DFT results

CdHgSe2 (space group P4/mmm); WC; density of states within about 0.2 eV of the Fermi level 0.325 states/eV per atom; mean Fermi velocity 5.496 10⁵ m/s
orthorhombic Ba2Sr2ZnCd (space group Amm2); PBEsol; volume 39.4 Å³ per atom
orthorhombic SrAuSi (space group Pmma); PBEsol (remark: without LO-TO splitting); top optical phonon 424 cm⁻¹
tetragonal Fr2KH3 (space group I4/mmm); PBEsol; hole mass (harmonic mean over directions) 0.648 m_e; shear modulus (Hill average) 8.47 GPa; Young's modulus (Hill average) 19.93 GPa; elastic constant C11 20.10 GPa; elastic constant C12 7.42 GPa
monoclinic Cd2MgHg2ZnS6 (space group Cm), -3% (001) biaxial strain; PET-OMAD-S (machine-learned potential); volume 22.9 Å³ per atom
orthorhombic Pb4SSe2Te (space group Cmmm); HSE06; energy of formation -0.55 eV per atom
orthorhombic K3AgCl4 (space group Cmmm); r2SCAN; density 2.705 g/cm³; mean distance to the nearest neighbour 2.955 Å; lattice constant a 8.562 Å; lattice constant b 12.13 Å; lattice constant c 4.337 Å; mean distance from the Ag site to its 6 nearest neighbours 2.897 Å
Heusler FeCo2Ge (space group Fm-3m); HSEsol; lowest optical phonon at the zone centre (negative if imaginary) 217.9 cm⁻¹
orthorhombic Ta2O5 (space group Cmmm), input structure: Cmmm, No. 65; PBEsol (remark: without LO-TO splitting); top optical phonon 849 cm⁻¹
BaZnGe (space group P63/mmc); PBEsol; energy of formation -0.51 eV per atom
trigonal TaTiC (space group P31m); PBEsol+DMFT; largest lasting moment of a d shell in the paramagnet 0.112 μB; largest instantaneous moment of a d shell 1.562 μB; mass enhancement of the quasiparticles 1.092
tetragonal TiCuAl6 (space group P4/mmm); EAM (force field); bulk modulus 79 GPa
orthorhombic FeAlGa (space group Fdd2); PBEsol; bulk modulus 159 GPa
tetragonal RbMgBi (space group P4/nmm); MACE-MPA-0 (machine-learned potential); volume 36.8 Å³ per atom
tetragonal SrMnRhP2 (space group I-4m2); PBEsol; elastic constant C33 82.38 GPa; elastic constant C44 48.41 GPa; Poisson's ratio (Hill average) 0.241; longitudinal speed of sound in a polycrystal 5.268 km/s; transverse speed of sound in a polycrystal 3.077 km/s; elastic Debye temperature 394.7 K
TaRh2 (space group Cmcm), -1.2% biaxial strain in the (010) plane; HISS; density of states within about 0.2 eV of the Fermi level 0.403 states/eV per atom; energy relative to the unstrained cell 6.139 meV/atom; mean in-plane stress, positive in tension -5.594 GPa
orthorhombic Al2Ga2As3Sb (space group Amm2); r2SCAN; volume 24.4 Å³ per atom
cubic BAs (space group F-43m), at p = 6 GPa; GFN1-xTB (tight binding); volume 12.6 Å³ per atom [experiment: BAs (F-43m) at ambient pressure: volume = 13.63 Å³/atom (diffraction)]
orthorhombic Y3TaO7 (space group Cmcm); HSE06; calculated band gap 5.16 eV
tetragonal Rb2Mg2PAs (space group P4mm); LAK; mean electron mass 0.20 electron masses
triclinic K4NiSb2S8 (space group P-1); BEEF-vdW; energy of formation -0.78 eV per atom
orthorhombic La2Ni2Ga (space group Immm), same cell size and shape as Y2Ni2Ga; HISS; density of states within about 0.2 eV of the Fermi level 0.465 states/eV per atom
rhombohedral Ge2Sc2Se5 (space group R3m); LDA; density of states within about 0.2 eV of the Fermi level 0.216 states/eV per atom
cubic GeSi2N4 (space group Fd-3m), at p = 2.5 GPa; mBEEF; volume 8.6 Å³ per atom
tetragonal NaCd2GaO4 (space group I-42m); PBEsol+U; mean electron mass 0.19 electron masses
MoFe2InN (space group P4/mmm); PBEsol; transverse speed of sound in a polycrystal 3.562 km/s; elastic Debye temperature 510.8 K
tetragonal MgCdHg2Se4 (space group I-42m), under uniaxial strain of -1.6% in the [100] direction; PBEsol; energy relative to the unstrained cell 0.504 meV/atom; uniaxial stress, positive in tension -0.352 GPa
orthorhombic Ga3AlPAs3 (space group Pmm2), +0.5% (001) biaxial strain; PBEsol; energy relative to the unstrained cell 0.403 meV/atom; mean in-plane stress, positive in tension 0.583 GPa
rhombohedral Ga4Al3NSb6 (space group R3m); HSE06; energy of formation -0.08 eV per atom
tetragonal Y2AsN (space group P4/mmm); PET-OMat-S (machine-learned potential) (remark: without LO-TO splitting); top optical phonon 278 cm⁻¹
Fe3Al (space group Fm-3m), +3.6% biaxial strain in the (111) plane; PET-OMat-S (machine-learned potential); lowest optical phonon at the zone centre (negative if imaginary) 167.1 cm⁻¹
ZrTiPdPtSi2 (space group I212121); Hartree-Fock; transverse speed of sound in a polycrystal 3.320 km/s; elastic Debye temperature 418.0 K